crystal & symmetry & system & measured & method & remark & result \\
\hline
InAlO3 & R32 & neutral Al-on-In antisite, 40-atom cell & - & HSE06@PBE & - & theoretical largest energy gap near the Fermi level 3.848 eV; theoretical gap between the highest occupied and lowest unoccupied levels 3.848 eV \\
Al5P2As3 & R3m & Pb-for-Al substitution (site 2 of 5), 1/20 substitution & - & AM05 & doubtful: the moment doesn't fit the electron count, so bands are partly filled on this k-mesh & net μ_spin per cell 0.535 Bohr magnetons; maximum atom-resolved spin moment 0.075 Bohr magnetons \\
PbSnS2 & Amm2 & - & PbSnS2 (Pnma): optical gap = 1.05 eV & DFT-r2SCAN & - & theoretical energy band gap 0.81 eV \\
rutile GeO2 & P42/mnm & (110) surface, 12.7 Å film & - & rigid-ion Morse (force field) & - & surface energy 1.90 J/m2 \\
ScAu2In & Fm-3m & (110) surface, thickness t = 4.7 Å & - & DFT-PBEsol & - & workfunction 4.29 eV \\
CuAu7 & Fm-3m & - & - & MACE-MPA-0 (machine-learned potential) & - & incompressibility 133 GPa \\
ScAlN2 & Cm & (010) surface, thickness t = 5.1 Å & - & DFT-r2SCAN & - & conduction band minimum below the vacuum level 2.12 eV \\
vacancy-ordered double perovskite Cs2PtBr6 & Fm-3m & (110) surface, 3.8 Å film & - & DFT-PBEsol & - & ionization potential 6.26 eV \\
zinc-blende CdO & - & (110) surface, thickness t = 5.5 Å & - & r²SCAN+D4 & - & conduction band minimum below the vacuum level 4.68 eV \\
Sr2ZrTiO6 & I4/m & (100) surface, thickness t = 11.1 Å & - & r²SCAN+D3(BJ)-ATM & - & surface energy 1.35 J/m2 \\
YAlIn2 & P4/mmm & - & - & PET-MAD-S 1.6 (machine-learned potential) & - & ΘD (elastic) 286.5 K \\
BaS & - & slab model of the (110) surface, thickness ≈ 11 Å, Ca substituted for the outermost Ba & - & HSE06@PBE & - & theoretical Eg^dir 2.553 eV \\
L12-ordered Fe3Pt & - & - & - & vdW-DF-cx & doubtful: it includes the strain energy of another functional's geometry & formation energy per atom -0.03 eV atom⁻¹ \\
CuTaS3 & Pnma & - & band gap = 1.24 eV (photoluminescence) & DFT-PBEsol & - & theoretical energy band gap 0.33 eV \\
GaAlPSb & P3m1 & (11-20) surface, thickness t = 6.2 Å & - & DFT-HSE06 & - & theoretical energy band gap 1.12 eV \\
WSSe & Pm & sheet, 1 layer & - & PBE0@PBE & doubtful & ionization potential 5.64 eV \\
2H-VTe2 & P63/mmc & - & - & DFT-r2SCAN & - & N(EF) 0.145 states/eV per atom; spin polarization near the Fermi level 44.84 %; maximum atom-resolved spin moment 1.168 Bohr magnetons \\
MnP-type PdGe & Pnma & - & - & MS2 & - & theoretical energy band gap 0.00 eV \\
zinc-blende GaP & - & (110) surface, thickness t = 3.8 Å & electron affinity = 3.74 eV ((110) face, photoemission ionisation energy less the band gap) & PBE+D3(BJ) & - & conduction band minimum below the vacuum level 3.75 eV \\
ZrHfN2 & P4/mmm & (110) surface, 4.5 Å film & - & DFT-r2SCAN & - & workfunction 2.73 eV \\
WRuO4 & Cmmm & (010) surface, thickness t = 10.3 Å & - & DFT-PBEsol & - & surface energy 1.20 J/m2 \\
Ga2AlAs3 & Imm2 & (010) surface, thickness t = 12.1 Å & - & PET-OMAD-S (machine-learned potential) & - & surface energy 0.63 J/m2 \\
Al3P2As & Pmn21 & (100) surface, thickness t = 3.9 Å & - & RPBE & - & conduction band minimum below the vacuum level 3.64 eV \\
TiGeO4 & P21/c & - & - & DFT (LDA) & doubtful: it includes the strain energy of another functional's geometry & formation energy per atom -2.67 eV atom⁻¹ \\